TiTa2Si6 (No. 21), +1.6% [100] uniaxial strain by PBEsol → theoretical band gap E_g 0.00 eV
Ti2CS2 (No. 139), cell parameters taken from Hf2CS2 by optB88-vdW → theoretical band gap E_g 0.00 eV
Cu2HgSnS4 (No. 82) by WC → theoretical band gap E_g 0.00 eV [expt.: Cu2HgSnS4 (I-42m): band gap = 0.9 eV (powder, diffuse reflectance)]
TaW6Mo (R-3m), +6.75% shear strain between [0001] and [1-100] by rev-vdW-DF2 → theoretical band gap E_g 0.00 eV
ordered Mg0.75Zn0.25O (No. 221) by SCAN → theoretical band gap E_g 3.01 eV
BSb, sheet by HSE06@PBE → theoretical band gap E_g 0.57 eV
ZrSi2N4 (I-42d) by GFN1-xTB (tight binding) → theoretical band gap E_g 1.21 eV
Li2Cl3 (No. 167) by r2SCAN → theoretical band gap E_g 0.00 eV
BiGaO3 (No. 194), at 3 GPa by HSE06@PBE → theoretical band gap E_g 2.45 eV
FeAs (P63/mmc), started as wurtzite by PBEsol (remark: not the ground state) → theoretical band gap E_g 0.00 eV [expt.: FeAs (Pnma): band gap = 0 eV (metallic, no gap)]
CaMgMnO4 (Fmm2) by PBE → theoretical band gap E_g 0.78 eV
Li3PO4 (No. 62) by LDA → theoretical band gap E_g 5.99 eV [expt.: optical gap = 8.16 eV (single crystal, 293 K, optical absorption edge at K = 100 cm-1)]
NiPtCd2Al8 (No. 10), +0.75% (001) biaxial strain by PBEsol → theoretical band gap E_g 0.00 eV
MgZnPI (P3m1), +1.6% biaxial strain in the (0001) plane by GW (G0W0 from PBE) → theoretical band gap E_g 1.87 eV
hexagonal Na3Sb (No. 194) by PBEsol → theoretical band gap E_g 0.44 eV [expt.: band gap = 1.1 eV (α)]
BiCuSeO (No. 129) by r2SCAN → theoretical band gap E_g 0.66 eV [expt.: optical gap = 0.8 eV (at room temperature, by diffuse reflectance, on a powder)]
WTiO4 (No. 65), -1% (010) biaxial strain by PBE → theoretical band gap E_g 0.00 eV
YAlS3 (No. 155) by PBE → theoretical band gap E_g 1.75 eV
K2PtF6 (No. 164) by PBE → theoretical band gap E_g 2.60 eV
PbCl2, sheet by HSE06 → theoretical band gap E_g 4.05 eV
Y3TaO7 (C2221) by HSE06@PBE → theoretical band gap E_g 5.48 eV
PtSSe, sheet by LDA → theoretical band gap E_g 1.41 eV
ordered Sc0.5Ga0.5BN2 (No. 38), +1% [010] uniaxial strain by PBE → theoretical band gap E_g 1.99 eV
ScAl3O6 (No. 148) by PBEsol → theoretical band gap E_g 4.88 eV
ordered Sn0.5Ge2.5N4 (No. 216), -1.6% [001] uniaxial strain by HSE06@PBE → theoretical band gap E_g 2.55 eV
ordered Cd0.5Zn0.5In2O4 (No. 216) by PBE0@PBE → theoretical band gap E_g 3.38 eV
BaCuSeF (No. 129) by HSE06 → theoretical band gap E_g 2.53 eV [expt.: optical gap = 3.0 eV (at about 300 K)]
MnP-type FeP, +2% (001) biaxial strain by PBEsol (remark: not the ground state) → theoretical band gap E_g 0.00 eV
Al3PAsSb (No. 156), at 6 GPa by HSE06@PBE → theoretical band gap E_g 0.87 eV
ordered ZrS1.5Se0.5 (No. 156) by rev-vdW-DF2 → theoretical band gap E_g 0.47 eV
Te2GeO6 (P21/c) by PBE0@PBE → theoretical band gap E_g 5.84 eV
α-MnSO4, ferromagnetic (001) sheets with alternating magnetization by r2SCAN → theoretical band gap E_g 3.71 eV